Calculated properties

1. Li3N2 (Immm, no. 71): r2SCAN meta-GGA spectral width of the transparent region above the lowest plasmon frequency 0.24 eV, width of the energy window where the principal components of Re ε differ in sign 1.13 eV, C* (CIE L*C*h) 2, CIELAB L* 64, CIELAB a* 1, b* value 1
2. ordered Ba0.5Sr0.5Si2 (P-3m1, no. 164): r2SCAN, for the best-conducting or the mean polarisation (remark: above a zero of ε1 at 0.78 eV that is too damped to count) energy of the first plasmon for the polarisation of highest conductivity or averaged over polarisations 12.35 eV
3. Hf6MgN8 (Fm-3m, no. 225): r2SCAN meta-GGA 633 nm reflectivity contrast between light polarizations 0 points, average interband ε2 from 800 to 2500 nm 0.1, mean absorption cross section per unit volume of a small sphere in water at wavelengths from 700 to 1350 nm 33.9 μm² per μm³, mean absorption cross section per unit volume of a small sphere in water at wavelengths from 400 to 700 nm 6.0 μm² per μm³
4. W3Sc2GeSi3 (Pnma, no. 62), element: Ge: a learned potential, harmonic, on a structure that the potential relaxed and DFT didn't lowest Γ-point optical phonon frequency from a machine-learned potential (negative if imaginary) 64 cm-1, MLIP highest zone-center phonon frequency without the non-analytical correction 438 cm-1, lowest phonon frequency at cell-doubling wavevectors from a machine-learning potential (negative if imaginary) 40 cm-1, MLIP minimum phonon frequency ω_min (negative if imaginary, otherwise 0) 0 cm-1, maximum phonon frequency (machine-learning potential) 439 cm-1, average vibrational frequency calculated with a machine-learned force field 240 cm-1
5. SnZrO4 (Cmmm, no. 65): r2SCAN meta-GGA bulk elastic modulus 209 GPa
6. YNbO4 (P2/c): r2SCAN meta-GGA shear modulus 70 GPa, modulus of elasticity 183 GPa
7. magnesium niobate (MgNb2O6) (R3, no. 146): r2SCAN meta-GGA E_f -2.9 eV/atom [observed: MgNb2O6 (Pbcn): formation enthalpy -2576 kJ/mol (powder, DSC heat of reaction of MgO with Nb2O5)]
8. LaCa2Na4N2 (P-3m1, no. 164): vdW-DF-cx mass per unit volume 2.21 g/cm3, ΔE vs. competing phases 17 meV per atom, density of states at the Fermi level 0.36 per eV per atom